PBEsol predicts that Ir2Co4Ni (space group Imm2) (remark: doubtful: it relaxed to a cell whose proportions differ from the given one's by over 8%) has a volume of 11 Å³/atom. PBEsol gives the point defect V(Sb)^0 (next to 3 Cu) in CuNiSb2Sr2 (space group P-6m2, No. 187) (24-atom cell) (remark: doubtful) a density of states within about 0.4 eV of the Fermi level of 0.438 states/eV per atom. LDA predicts that the BY (100) surface (space group Cmcm, No. 63) (7.0 Å film) (remark: doubtful: it includes the strain energy of another functional's geometry) has a surface energy of 1.8 J/m2. r2SCAN gives the point defect Cu(In)^0 in BiCu2InSe4 (space group I-42m, No. 121) (32-atom cell, from the pure elements) a formation energy of 1.5 eV. r2SCAN+rVV10 predicts that a two-dimensional crystal of HfPt2S3Se3 (space group Cm, No. 8) (2 layers) (remark: doubtful) has an ionization energy of 5.7 eV. r2SCAN predicts that Ni4AuS8 (space group F-43m) has a density of states within about 0.4 eV of the Fermi level of 0.516 states/eV per atom. r2SCAN predicts that the point defect Vac(C)^0 in CGeV2 (space group R3m, No. 160) (28-atom cell) has a mean outward shift of the defect site's first shell of neighbours of 0.008 Å and a largest shift of a host atom of 0.048 Å. r2SCAN-L predicts that the Al5Co4Ta (101) surface (space group P4/mmm, No. 123) (8.3 Å film) has a density of states within about 0.2 eV of the Fermi level of 0.672 states/eV per atom. PBEsol gives Co2PdNi (space group P-6m2) a transverse speed of sound in a polycrystal of 2.986 km/s and an elastic Debye temperature of 439.3 K. rMS-RPBEl gives the AuMgPdZn (110) surface (space group F-43m, No. 216) (6.6 Å film) (remark: doubtful: it includes the strain energy of another functional's geometry) a surface energy of 1.0 J/m2. LDA predicts that AgCu2 (space group P-3m1, No. 164) has a volume of 13 Å³/atom. r2SCAN+D3(BJ) predicts that the As5PSc6 (010) surface (space group C2/m, No. 12) (5.7 Å film) has a surface energy of 1.8 J/m2. PBEsol gives the point defect V(Cu)^0 in Ag2AlCu (space group P2/m, No. 10) (32-atom cell, from the pure elements) a formation energy of 0.7 eV. LDA predicts that a (100) thin film of InScZr (about 8 Å thick) has a work function of 3.4 eV. HSE06 gives the point defect Fe(Ir) in Co3Ir2 (space group I4/mmm, No. 139) (1 in 10) (remark: doubtful: it includes the strain energy of another functional's geometry) a substitution energy of -1.0 eV. HSE06 predicts that NaCdAs (space group F-43m) has a volume of 24 Å³/atom. Measurements on NaCdAs (Pnma) find a volume of 22.71 Å³/atom (diffraction). MGGAC predicts that the (11-20) surface of Hf2ZrNbN4 (space group P-6m2) (7.7 Å film) has a density of states within about 0.2 eV of the Fermi level of 0.365 states/eV per atom. PBEsol predicts that ordered Hf0.5Ti0.5Ni4 (space group P4/m, No. 83) has a density of states within about 0.4 eV of the Fermi level of 1.185 states/eV per atom, a shear modulus (Hill average) of 67.31 GPa, a Young's modulus (Hill average) of 182.1 GPa, a highest zone-centre vibration of the computed cell of 256.6 cm⁻¹, an energy of mixing from TiNi4 and HfNi4 in the I4/m structure of 4.656 meV/atom and a Poisson's ratio (Hill average) of 0.353. TASK predicts that the point defect Sb(S) (site 2 of 3) in CaPS3 (space group P21/c, No. 14) (1 in 24) (remark: doubtful: differences from other cells or methods may come from unequal k-meshes, smearings or other settings) has a largest spin moment on one atom of 0.343 μB. r2SCAN gives CaZn2Ga3 (space group P6/mmm) a lattice constant a of 5.582 Å and a lattice constant c of 4.134 Å. SevenNet-l3i5 (machine-learned potential) gives CoNaNi2O6 (space group C2/m, No. 12) a volume of 12 Å³/atom. r2SCAN predicts that the point defect Te(i)^0 in ordered ZnSe0.25Te0.75 (space group P-43m, No. 215) (32-atom cell, from the pure elements) has a formation energy of 2.4 eV. r2SCAN gives Cd7S2Se6Sn (space group Cm, No. 8) a lattice constant a of 26.26 Å, a lattice constant b of 4.007 Å and a lattice constant c of 6.943 Å. PBEsol predicts that the point defect Te(Sb) in Cs2SbTl (space group Imm2, No. 44) (1 in 9) has a substitution energy of -1.0 eV. PBEsol gives the (0001) surface of Sr2Ca2Zn3 (space group R-3m) (8.8 Å film) a work function of 2.4 eV. EAM (force field) gives CoCu2Zr (space group I4/mmm, No. 139) (remark: doubtful: it relaxed to a cell whose proportions differ from the given one's by over 8%) an elastic constant C44 of 55.50 GPa, a Poisson's ratio (Hill average) of 0.412, a longitudinal speed of sound in a polycrystal of 4.426 km/s, a transverse speed of sound in a polycrystal of 1.709 km/s and an elastic Debye temperature of 242.2 K. BEEF-vdW predicts that the AsCaNNi (100) surface (space group P4/nmm, No. 129) (7.3 Å film) (remark: doubtful: it includes the strain energy of another functional's geometry) has a surface energy of 1.1 J/m2. PBEsol predicts that the point defect Cu(Ni) (site 2 of 2) in Ni3Pt5 (space group P4/mmm, No. 123) (16.7% Cu) has a density of states within about 0.4 eV of the Fermi level of 1.380 states/eV per atom, a spin polarisation near the Fermi level of -27.16 %, a net spin moment of the cell of 6.478 μB and a largest spin moment on one atom of 0.793 μB. PBEsol gives the Bi2O2Se (001) surface (space group C2/c, No. 15) (8.6 Å film) an electron affinity of 4.1 eV. MVS predicts that the point defect Li(i)^0 in Br2ClSc2 (space group C2/m, No. 12) (30-atom cell) (remark: doubtful) has a net spin moment of the cell of 0.381 μB and a largest spin moment on one atom of 0.051 μB. MS-B86bl predicts that Ga substituting for In in Pd7In (space group Fm-3m) (1 in 4) has a density of states within about 0.4 eV of the Fermi level of 1.161 states/eV per atom. SOGGA gives the Ca4In5Y (110) surface (space group P4/mmm, No. 123) (10.7 Å film) (remark: doubtful) a density of states within about 0.2 eV of the Fermi level of 0.703 states/eV per atom.